At the r2SCAN level, tetragonal RuTaGe (P4/nmm) shows a N(E) within ~0.2 eV of EF of 0.582 states/eV per atom, a Hill shear modulus of 70.79 GPa, a polycrystalline Young's modulus (Hill) of 189.0 GPa, an elastic constant C11 of 237.9 GPa, an elastic constant C12 of 124.0 GPa and an elastic constant C13 of 170.8 GPa.
At the r2SCAN level, TiNbC2 (P4/mmm) shows a volume of 11 Å3/atom.
At the r2SCAN level, tetragonal W₂Nb₂CN (P4mm) shows an ab-plane electron-phonon resistivity at 300 K of 19.31 uOhm cm, a ρph(300 K) along c of 39.55 uOhm cm, a dimensionless electron–phonon coupling λel-ph of 0.556 and an electron mean free path λ (300 K) of 7.090 nm.
According to r2SCAN, wurtzite zinc sulfide (P6₃mc) (-1% biaxial strain in the (11-20) plane) has a calculated Eg^dir of 2.933 eV. In experiments on unstrained ZnS (2H, P63mc), the band gap is 3.91 eV (2 K, gap at Gamma).
According to PET-MAD-S 1.6 (machine-learned potential), antifluorite distrontium silicide has a volume of 37 Å3/atom. Experiment gives Sr2Si (Pnma) a volume of 33.35 Å³/atom (diffraction).
At the PBE level, tetragonal RhLaSi₃ (I4mm) shows a volume of 18 Å3/atom.
At the GW (G0W0 from PBE) level, zinc-blende boron phosphide (F4̄3m) (+1% uniaxial strain along [111]) shows a calculated Eg^dir of 4.156 eV. When BP (F-43m) is measured, the smallest direct gap is 4.25 eV (film, photo- and electroreflectance).
At the r2SCAN level, cubic LuS (lutetium monosulfide) (Fm3̄m) (on the lattice of LaS) shows an elastic constant C44 of 3.24 GPa, an unscreened plasma energy averaged over polarisation directions of 5.822 eV, a directionally averaged resistivity–mean free path product of 11.13 10⁻¹⁶ Ω m², a VRH Poisson's ratio of 0.355, a polycrystalline longitudinal sound velocity of 1.935 km/s and a polycrystalline transverse sound velocity of 0.916 km/s.
At the SevenNet-l3i5 (machine-learned potential) level, rhombohedral PtRu₅ (R32) shows a compression modulus of 287 GPa.
According to HSE03, zinc-blende ZnSe (F-43m) (+1% biaxial strain in the (110) plane) has a calculated Eg of 2.2 eV. When unstrained ZnSe (F-43m) is measured, the band gap is 2.6 eV (300 K).
According to PBE+D3(BJ), CdZnSe2 (P-4m2) (-3% uniaxial strain along [001], other dimensions held) has a calculated Eg of 0.9 eV. When unstrained CdZnSe2 (alloy, F-43m) is measured, the band gap is 2.1 eV (experimental value quoted from Adachi's 2009 compilation).
At the PBE0 level, trigonal GaScYN₃ (P3m1) (on the lattice of YScInN3) shows a calculated Eg^dir of 3.694 eV.
According to MEAM (force field), wurtzite aluminum nitride (-2.25% biaxial strain in the (0001) plane) has an E_strain of 12.54 meV atom⁻¹ and an average in-plane stress (tensile positive) of -8.837 GPa.
According to bond-order (force field), monoclinic Cd₂TeSe (Cm) has a volume of 31 Å3/atom.
At the MACE-MPA-0 (machine-learned potential) level, cubic indium phosphide (F4̄3m) (-0.75% biaxial strain in the (111) plane) shows an E_strain of 1.261 meV atom⁻¹ and an average in-plane stress (tensile positive) of -1.016 GPa.
At the PET-OMAD-S (machine-learned potential) level, rock-salt yttrium monosulfide (Fm3̄m) shows a polycrystalline longitudinal sound velocity of 5.519 km/s, a polycrystalline transverse sound velocity of 2.870 km/s and a Debye temperature from elastic wave velocities of 350.5 K. As measured, it has a longitudinal speed of sound of 5.79 km/s (from the elastic constants, on a single crystal), a transverse speed of sound of 3.18 km/s (from the elastic constants, on a single crystal) and a Debye temperature of 387 K (NaCl structure, from elastic constants, from measured elastic constants).